Simulation summary

Within DFT-r2SCAN, La2Al7 intermetallic (P-3m1) is found to have a formation energy from the elements of -0.4 eV atom⁻¹.
Within r2SCANh, the zinc titanium oxide Zn2Ti3O8 (P6_3mc) is found to have a formation energy from the elements of -2.8 eV atom⁻¹.
Within r2SCAN+rVV10, the chromium zinc gallium carbide Cr4ZnGaC2 (P-6m2) is found to have a formation energy from the elements of -0.1 eV atom⁻¹.
MgPt2Ga2 intermetallic (Pmmn) was studied in DFT-r2SCAN, where its formation energy from the elements equals -0.7 eV atom⁻¹.
Within DFT-r2SCAN, the barium iridium silicide BaIr2Si2 (P2_1/c) is found to have a formation energy from the elements of -1.0 eV atom⁻¹.
Within r2SCAN+rVV10, Ho3Zr2Sb3 (P63/mcm) is found to have a formation energy from the elements of -1.0 eV atom⁻¹.
Within DFT-r2SCAN, the lanthanum nickel germanide LaNi2Ge2 (I4/mmm) is found to have a formation energy from the elements of -0.7 eV atom⁻¹.
the mercury gallium aluminum oxide HgGaAlO4 (Imma) was studied in DFT-r2SCAN, where its formation energy from the elements equals -2.0 eV atom⁻¹.
Within DFT-r2SCAN, C14 Laves phase Fe2Ti is found to have a formation energy from the elements of -0.2 eV atom⁻¹. In the lab, it shows a formation enthalpy of -81.6 kJ/mol (at 298 K, by solution calorimetry).
Within PBE0, Zr2SnO6 (C2/m) is found to have a formation energy from the elements of -2.9 eV atom⁻¹.
Within DFT-r2SCAN, the cobalt zinc nitride Co3ZnN (Pm-3m) is found to have a formation energy from the elements of -0.1 eV atom⁻¹.
Within r2SCAN+rVV10, Sc5PS4 (Immm) is found to have a formation energy from the elements of -2.1 eV atom⁻¹.
stannite-type CdCu2SiTe4 was studied in DFT-r2SCAN, where its formation energy from the elements equals -0.2 eV atom⁻¹.
Within DFT-r2SCAN, ReAl2 (Fddd) is found to have a formation energy from the elements of -0.3 eV atom⁻¹.
Within r2SCAN+U, CrO9P3 (P2_1/c) is found to have a formation energy from the elements of -2.4 eV atom⁻¹.
CdFHO (Pmn2_1) was studied in HSE06+D3, where its formation energy from the elements equals -1.6 eV atom⁻¹.
Within r2SCAN+rVV10, orthorhombic Cu2GeSe3 is found to have a formation energy from the elements of -0.3 eV atom⁻¹. When it is measured, the formation enthalpy is -173.9 kJ/mol (298 K, EMF).
the magnesium zinc nitride Mg5ZnN4 (Pmmn) was studied in r2SCANh, where its formation energy from the elements equals -0.7 eV atom⁻¹.
Within r2SCAN+rVV10, the strontium copper oxide Sr2CuO3 (Immm) is found to have a formation energy from the elements of -2.4 eV atom⁻¹.
Within DFT-r2SCAN, CaPd2Zn9 intermetallic (I4_1/amd) is found to have a formation energy from the elements of -0.4 eV atom⁻¹.
Within DFT-r2SCAN, B2CTh (R-3m) is found to have a formation energy from the elements of -0.6 eV atom⁻¹.
Ag5Ga intermetallic (P-62m) was studied in r2SCAN+rVV10, where its formation energy from the elements equals 0.0 eV atom⁻¹.
Sr2NiRh3 intermetallic (R-3m) was studied in DFT-r2SCAN, where its formation energy from the elements equals -0.2 eV atom⁻¹.
As3Cd2Ge2P (C2) was studied in r2SCAN+rVV10, where its formation energy from the elements equals -0.1 eV atom⁻¹.